AlB2-type NbB2 was studied in r2SCAN0, where its formation energy equals -0.8 eV/atom. Experimentally, it has a formation enthalpy of -247 kJ/mol (298 K, oxygen bomb calorimetry).
rocksalt LiF was studied in PBE, where its average volume per atom equals 8 Å³/atom. In experiments on it, the volume is 8.17 Å³/atom (diffraction).
spinel MnFe2O4 (Fd-3m) was studied in r2SCAN, where its single-crystal elastic constant C33 equals 226 GPa, its single-crystal elastic constant C44 equals 81.6 GPa and its single-crystal elastic constant C66 equals 81.6 GPa.
Within r2SCAN, potassium vanadium oxide (KVO3) (Pbcm) is found to have a formation energy of -2.5 eV/atom. In the lab, it shows a formation enthalpy of -1170 kJ/mol (orthorhombic).